Simulation summary

With the RPA on formation and cohesion (on r2SCAN's orbitals), we obtain for Sn$_{3}$Se$_{4}$ (Pbam, no. 55) a RPA atomization energy per atom of 3.20 eV per atom.
Experimentally, Ca2SiO4 (Pnma) has a formation enthalpy of -539 kcal/mol (γ, single crystal, 298 K). Calculations on γ-C2S with the RPA on formation and cohesion (on r2SCAN's orbitals) yield a RPA atomization energy per atom of 5.84 eV per atom and a formation energy in the random phase approximation of -3.35 eV per atom.
Calculations on Ba$_{2}$CN$_{2}$Cl$_{2}$ (C2/m, no. 12) with the RPA on formation and cohesion (on r2SCAN's orbitals) yield a RPA atomization energy per atom of 4.99 eV per atom and a formation energy in the random phase approximation of -1.76 eV per atom.
With the RPA on formation and cohesion (on r2SCAN's orbitals), we obtain for ZnCdTe$_{2}$ (I$\bar{4}$2d, no. 122) a RPA atomization energy per atom of 2.21 eV per atom and a formation energy in the random phase approximation of -0.57 eV per atom.
With the RPA on formation and cohesion (on r2SCAN's orbitals), we obtain for gamma-barium pentafluoroaluminate (P2$_{1}$, no. 4) a RPA atomization energy per atom of 5.24 eV per atom and a formation energy in the random phase approximation of -4.01 eV per atom.
With the RPA on formation and cohesion (on r2SCAN's orbitals), we obtain for CuTi$_{3}$O (Cmcm, no. 63) a RPA atomization energy per atom of 5.09 eV per atom.
Calculations on Rh$_{2}$Te$_{3}$ (R$\bar{3}$c, no. 167) with the RPA on formation and cohesion (on r2SCAN's orbitals) yield a RPA atomization energy per atom of 3.99 eV per atom and a formation energy in the random phase approximation of -0.40 eV per atom.
With the RPA on formation and cohesion (on r2SCAN's orbitals), we obtain for Ca$_{3}$Ge (Pm$\bar{3}$m, no. 221) a RPA atomization energy per atom of 2.42 eV per atom and a formation energy in the random phase approximation of -0.291 eV per atom.
With the RPA on formation and cohesion (on r2SCAN's orbitals), we obtain for HgBa$_{2}$ (I4/mmm, no. 139) a RPA atomization energy per atom of 1.73 eV per atom.
With the RPA on formation and cohesion (on r2SCAN's orbitals), we obtain for ZnTi$_{2}$N MAX phase a RPA atomization energy per atom of 4.80 eV per atom.
Calculations on CaB$_{4}$ (calcium tetraboride) (P4/mbm, no. 127) with the RPA on formation and cohesion (on r2SCAN's orbitals) yield a RPA atomization energy per atom of 5.20 eV per atom and a formation energy in the random phase approximation of -0.42 eV per atom.
With the RPA on formation and cohesion (on r2SCAN's orbitals), we obtain for TaBO$_{4}$ (tantalum borate) (I4$_{1}$/amd, no. 141) a RPA atomization energy per atom of 6.81 eV per atom and a formation energy in the random phase approximation of -2.90 eV per atom.
As measured, CaS (Fm-3m) has a cohesive energy of 219.1 kcal/mol (rock salt) and a formation enthalpy of -2.5 eV/atom (298 K). Calculations on rock-salt calcium sulphide (Fm$\bar{3}$m, no. 225) with the RPA on formation and cohesion (on r2SCAN's orbitals) yield a RPA atomization energy per atom of 4.60 eV per atom and a formation energy in the random phase approximation of -2.45 eV per atom.
With the RPA on formation and cohesion (on r2SCAN's orbitals), we obtain for monoclinic hafnium molybdate (C2/c, no. 15) a RPA atomization energy per atom of 5.91 eV per atom and a formation energy in the random phase approximation of -2.40 eV per atom.
Calculations on GaSbO4 (Cmmm) with the RPA on formation and cohesion (on r2SCAN's orbitals) yield a RPA atomization energy per atom of 4.37 eV per atom and a formation energy in the random phase approximation of -1.82 eV per atom.
As measured, W5Si3 (I4/mcm) has a formation enthalpy of -195 kJ/mol (tetragonal, 298 K). With the RPA on formation and cohesion (on r2SCAN's orbitals), we obtain for W$_{5}$Si$_{3}$ (pentatungsten trisilicide) (I4/mcm, no. 140) a RPA atomization energy per atom of 7.07 eV per atom and a formation energy in the random phase approximation of -0.125 eV per atom.